DFT results

Within DFT-HSE06, the (11-1) facet of RuFeO4 [P2_1/c] (outermost layer 0.25 O (out of O), subsurface O, from the bulk band edges) is found to have an ionization energy of 7.79 eV.
The (01-12) facet of Sb2Se3 (antimony triselenide) [R-3c] (outermost layer Se, subsurface Sb, from the bulk band edges) was studied in r2SCAN+rVV10, where its ionization energy equals 4.48 eV. Measurements on Sb2Se3 (orthorhombic, Pbnm setting, Pnma) find an ionisation energy of 5.13 eV ((100) face, XPS valence band edge and secondary electron cut-off).
Within DFT-r2SCAN, the (110) facet of Ti3Cu2O8 [C2/m] (outermost layer O, subsurface O and Cu, from the bulk band edges) is found to have an ionization energy of 7.05 eV.
Within DFT-r2SCAN, the (001) surface of SrCu2SiS4 [I-42m] (ending in half a plane of Cu over 2 S, from the bulk band edges) is found to have an ionization energy of 5.06 eV.